First-principles data

Ge4SSeTe2 (space group Pm)
functional: r2SCAN+rVV10
m$_e$*: 0.34 m₀

HgZnSeS (space group P3m1)
functional: DFT-PBEsol
remark: doubtful: the gap is so narrow that the bands may be inverted
m$_e$*: 0.03 m₀

bismuth scandium iron oxide Bi$_2$ScFeO$_6$ (space group No. 146), 1 + 1 superlattice
functional: DFT (LDA)
remark: doubtful
m$_e$*: 2.81 m₀

scandium cadmium indium carbide ScCdInC$_2$ (space group No. 115)
functional: DFT-PBE
m$_e$*: 0.21 m₀

HgZnSiSe$_2$S$_2$ (space group No. 5), 1 + 1 superlattice
functional: DFT-PBEsol
m$_e$*: 0.17 m₀

scandium indium gallium oxide ScInGa$_2$O$_6$ (space group No. 187), 2 + 2 superlattice
functional: WC
m$_e$*: 0.34 m₀

Zn2Cd2S2TeSe (space group Fmm2), 1 + 1 superlattice
functional: GLLB-SC
m$_e$*: 0.14 m₀

SnGe$_3$S$_2$Se$_2$ (space group No. 6)
functional: r2SCAN+rVV10
m$_e$*: 0.23 m₀

magnesium zinc cadmium telluride MgZnCd$_2$Te$_4$ (space group No. 115), 1 + 1 superlattice
functional: DFT-PBE
m$_e$*: 0.10 m₀

NaLiSb$_2$Se$_4$ (space group No. 11), 2 + 2 superlattice
functional: DFT-r2SCAN
remark: doubtful: differences from other cells or methods may come from unequal k-meshes, smearings or other settings
m$_e$*: 0.09 m₀

In$_3$GaSe$_2$S$_2$ (space group No. 156)
functional: DFT (LDA)
m$_e$*: 0.10 m₀

Hf2SiGeO8 (space group Cmmm), 1 + 1 superlattice
functional: DFT-PBEsol
m$_e$*: 0.41 m₀

lead zirconate (PbZrO$_3$) (space group No. 99)
functional: DFT-PBEsol
m$_e$*: 0.33 m₀

Al2B2N2AsP (space group P3m1), 2 + 2 superlattice
functional: RPBE
m$_e$*: 0.27 m₀

gadolinium scandate (GdScO$_3$) (space group No. 156), 1 + 1 superlattice
functional: RPBE+U
m$_e$*: 0.98 m₀

cristobalite-like germanium diselenide (space group No. 122)
functional: PW91
m$_e$*: 0.56 m₀

cubic strontium titanate
functional: DFT-PBEsol
m$_e$*: 0.55 m₀
lab value: electron mass = 1.8 mₑ (roughly, a density-of-states mass, at light doping, below 9 K, from the electronic specific heat, on Nb-doped single crystals)

CdMg3S4 (space group Cm)
functional: TPSS
m$_e$*: 0.24 m₀

PbHfO3 (space group P4mm)
functional: DFT-PBEsol
m$_e$*: 0.31 m₀

hafnium tin chloride HfSnCl$_8$ (space group No. 3), 1 + 1 superlattice
functional: DFT (LDA)
m$_e$*: 2.61 m₀

BaSrZrTiO$_6$ (space group No. 25), 2 + 2 superlattice
functional: LAK
m$_e$*: 2.25 m₀

MoWSSe$_3$ (space group No. 156), 2 + 2 superlattice
functional: r2SCAN+rVV10
m$_e$*: 0.54 m₀

Li$_3$PSe$_2$S$_2$ (space group No. 42), 1 + 1 superlattice
functional: mBJ
m$_e$*: 1.35 m₀

NaLaTiSnO$_6$ (space group No. 99), 1 + 1 superlattice
functional: DFT (LDA)
m$_e$*: 0.63 m₀

SiGeS$_4$ (space group No. 57), 2 + 2 superlattice
functional: PBE+D3(BJ)
m$_e$*: 0.82 m₀

ScInN2 (space group P3m1), 1 + 1 superlattice
functional: revPBE
m$_e$*: 0.22 m₀

zirconium titanium chloride ZrTiCl$_8$ (space group No. 3), 1 + 1 superlattice
functional: DFT (LDA)
m$_e$*: 4.18 m₀

mercury lead magnesium selenide HgPbMg$_2$Se$_4$ (space group No. 156), 2 + 2 superlattice
functional: DFT-PBEsol
m$_e$*: 0.12 m₀

WMoSe$_2$S$_2$ (space group No. 187), 4 + 4 superlattice
functional: DFT-PBE
m$_e$*: 0.60 m₀

copper indium gallium oxide Cu$_2$InGaO$_4$ (space group No. 187), 2 + 2 superlattice
functional: DFT-PBE
m$_e$*: 0.46 m₀

magnesium zinc cadmium telluride Mg$_2$ZnCdTe$_4$ (space group No. 115), 3 + 3 superlattice
functional: mBJ
m$_e$*: 0.21 m₀

cadmium mercury zinc sulfide CdHg$_2$Zn$_3$S$_6$ (space group No. 8)
functional: DFT-r2SCAN
m$_e$*: 0.13 m₀